## Ag
LAK results
volume: 19.3 Å³ per atom
experiment: volume 17.06 Å³/atom (diffraction)

## AuAg2CuIn12 (Pmm2)
r²SCAN results
volume: 24.5 Å³ per atom

## rock-salt SnP
WC results
volume: 21.1 Å³ per atom

## Ni3SnBi (P-6m2)
LDA results
density of states within about 0.2 eV of the Fermi level: 0.614 states/eV per atom

## HfSn3O8 (C222), cell parameters taken from HfTi3O8
PBEsol results
mean electron effective mass: 0.37 electron masses

## Ca2TiSiO6 (Fm-3m), +2.4% axial strain in the [001] direction
PET-OMat-S (machine-learned potential) results
volume: 10.6 Å³ per atom
experiment: unstrained Ca2TiSiO6 (Fm-3m): volume 10.17 Å³/atom (diffraction)

## SnZn4S3Se2 (R3m)
PBE results
remark: without LO-TO splitting
highest zone-center phonon frequency: 320 cm⁻¹

## Sc2GaAlN4 (P3m1)
MACE-MPA-0 (machine-learned potential) results
volume: 12.8 Å³ per atom

## TaSe2, nanosheet
PBEsol results
work function: 4.71 eV

## HfReS2Te2 (P3m1)
rev-vdW-DF2 results
density of states within about 0.2 eV of the Fermi level: 0.759 states/eV per atom

## MnSe (R-3m), biaxial ε∥ = +2%, (11-20) plane
PBEsol results
remark: doubtful: the gap is so narrow that the bands may be inverted
mean electron effective mass: 1.25 electron masses

## CrPSe4, nanosheet, cell parameters taken from CrPS4
PBE results
net magnetic moment: 0.50 μB per atom

## WMoN2 (Cc)
optB88-vdW results
density of states within about 0.4 eV of the Fermi level: 0.349 states/eV per atom

## Ga2TeSe (P-6m2), -2% axial strain in the [1-100] direction
PBE+D3(BJ) results
lattice constant a: 3.883 Å
lattice constant c: 16.30 Å
density: 5.333 g/cm³
mean distance to the nearest neighbour: 2.502 Å
shortest distance from Te to its first shell of neighbours: 2.625 Å
longest distance from Te to its first shell of neighbours: 2.634 Å

## CuGaO2 (R-3m), cell parameters taken from CuAlO2
PBEsol results
mean distance to the nearest neighbour: 1.835 Å
mean distance from the Ga site to its 6 nearest neighbours: 1.936 Å

## Cd5SSe4 (R3m)
PET-OMat-S (machine-learned potential) results
remark: without LO-TO splitting
highest zone-center phonon frequency: 258 cm⁻¹